DFT results

chalcopyrite AgGaSe2 (I-42d), Hg substituting for Ag, 1 in 10 by PET-MAD-S 1.6+D3(BJ) (machine-learned potential) → energy of substitution 0.38 eV
orthorhombic PtIrSc$_{2}$ (Cmmm), neutral H interstitial defect, supercell of 32 atoms by HSE06 → DOS within ~0.4 eV of E$_{F}$ 0.353 states/eV per atom
L12 Pt$_{3}$Cr (Pm-3m) by PBEsol → unit-cell parameter a 3.862 Å, crystallographic density D$_{x}$ 18.38 g/cc, average nearest-neighbor distance ⟨d$_{NN}$⟩ 2.731 Å, minimum distance between any two atoms 2.731 Å [measured: a = 3.873 Å (diffraction)]
rhombohedral ZrSHBr (R3m), 2D sheet, 1 layer thick by LDA (remark: doubtful: it includes the strain energy of another functional's geometry) → formation enthalpy -1.44 eV/atom
trigonal Sn$_{2}$Al$_{4}$Ca$_{3}$ (P31m), Ga-for-Sn substitution, 1/6 substitution by r2SCAN+SOC → DOS within ~0.4 eV of E$_{F}$ 0.309 states/eV per atom
MgCdHg3S5 (R3m) by PBEsol+D3 (remark: doubtful: it includes the strain energy of another functional's geometry) → formation enthalpy -0.64 eV/atom
LaVO4 (P21/c), Lu substituting for La, 1 in 4 by vdW-DF-C09 → calculated widest band gap in the vicinity of the Fermi level 3.432 eV, calculated energy separation between the highest filled and lowest empty states 3.432 eV [measured: undoped LaVO4 (monoclinic monazite, P21/c): band gap = 3.5 eV (powder)]
RuGaF6 (R-3), neutral F interstitial, 32-atom cell by HLE16 → net μ$_{spin}$ per cell 5 Bohr magnetons, highest spin moment of any atom 1.533 Bohr magnetons